DFT results

* w-BN (space group P63mc): PET-OMat-S (machine-learned potential) atomic volume 6.0 A^3/atom; vs experimental value: BN (F-43m): volume = 5.91 Å³/atom (diffraction)